Computed values

Calculations on tetragonal VCo3N in P4/mmm with DFT (LDA) yield a magnetic moment per atom of 0.60 μ_B/atom.

With DFT-PBEsol, we obtain for trigonal MnNiSeTe(11-20) in P3m1 (3.9 Å thin film) (remark: doubtful) a magnetic moment per atom of 0.77 μ_B/atom.

With DFT (LDA), we obtain for a sheet of Fe2AsCl in P4mm (1 layer) a magnetic moment per atom of 1.21 μ_B/atom.

With rev-vdW-DF2, we obtain for monoclinic HfVSe4 in C2/m a magnetic moment per atom of 0.18 μ_B/atom.

With DFT (LDA), we obtain for D03 Fe3Ga a magnetic moment per atom of 1.43 μ_B/atom.

Calculations on the (11-20) surface of NiFe in P-6m2 (8.8 Å film) with vdW-DF-cx yield a magnetic moment per atom of 1.73 μ_B/atom.

With vdW-DF-cx, we obtain for monoclinic Pd3Ni(001) in C2/c (8.8 Å thin film) a magnetic moment per atom of 0.42 μ_B/atom.

With DFT-PBE, we obtain for HfCoNiSi2 in I-4m2 a magnetic moment per atom of 0.13 μ_B/atom.

With DFT (LDA), we obtain for a freestanding sheet of orthorhombic CeLaTe6 in Amm2 (2 layers thick) a magnetic moment per atom of 0.06 μ_B/atom.

Calculations on a thin (111)-oriented layer of MnPt3 (around 9 angstroms thick, outermost manganese swapped out for tantalum) with DFT-r2SCAN yield a magnetic moment per atom of 0.61 μ_B/atom.

With DFT-PBE, we obtain for a thin (110)-oriented layer of Fe (around 14 angstroms thick, outermost iron swapped out for ruthenium) a magnetic moment per atom of 1.64 μ_B/atom.

Calculations on tetragonal YMnAl(100) in P4/nmm (8.4 Å thin film) with DFT (LDA) yield a magnetic moment per atom of 0.77 μ_B/atom.

Calculations on monoclinic FeNi2B3 in C2/m with DFT-PBE yield a magnetic moment per atom of 0.11 μ_B/atom.

With DFT-r2SCAN, we obtain for monoclinic Co6Ni2Si3Ge in Pm a magnetic moment per atom of 0.39 μ_B/atom.

Calculations on the (110) surface of ZrTi3VN5 in I4mm (6.5 Å film) with DFT-r2SCAN yield a magnetic moment per atom of 0.14 μ_B/atom.

Experiment gives FeBr2 (P-3m1) a saturation moment per atom of 1.416 μB (in a saturating field, 4.2 K, magnetization above the metamagnetic transition at 3.15 T). Calculations on CdI2-type FeBr2 with rVV10 yield a magnetic moment per atom of 1.33 μ_B/atom.

With r2SCAN0, we obtain for monoclinic CoNi2Cl5Br in Cm a magnetic moment per atom of 0.78 μ_B/atom.

Calculations on hexagonal RbNiCl3 in P6_3/mmc with optB88-vdW (remark: not the ground state) yield a magnetic moment per atom of 0.40 μ_B/atom.

Calculations on the (100) surface of Fe2Co5 in C2/m (8.1 Å film) with DFT-PBEsol yield a magnetic moment per atom of 1.98 μ_B/atom.

With BLYP, we obtain for orthorhombic PdNi2(100) in Immm (6.6 Å thin film) a magnetic moment per atom of 0.60 μ_B/atom.

With DFT (LDA), we obtain for the (001) surface of rock-salt MnO in Fm-3m (13.3 Å film) (remark: not the ground state) a magnetic moment per atom of 2.44 μ_B/atom.

With DFT-r2SCAN, we obtain for the (001) surface plane of cattierite (CoS2) (8.1 Å thin film) a magnetic moment per atom of 0.33 μ_B/atom.

Calculations on orthorhombic FeB(001) in Cmcm (8.9 Å thin film) with DFT (LDA) yield a magnetic moment per atom of 0.63 μ_B/atom.

With DFT-PBE, we obtain for a thin (110)-oriented layer of CoNiAl2 (around 10 angstroms thick, outermost aluminum swapped out for copper) a magnetic moment per atom of 0.16 μ_B/atom.